Experiment gives MnAs (P63/mmc) a saturation moment per atom of 1.7 μB (hexagonal NiAs-type, single crystal, 0 K, magnetization). We ran r2SCAN on α-MnAs (P63/mmc) and found that its magnetic moment is 1.83 μB/atom.
We ran r2SCAN on Tc2Si (I4/mmm) and found that its magnetic moment is 0.00 μB/atom.
We ran PBEsol on Cs2Th3Te6 (C2/m) and found that its magnetic moment is 0.00 μB/atom.
We ran r2SCANh on Ag8Cd15Al8SnS32 (I-4) and found that its magnetic moment is 0.00 μB/atom.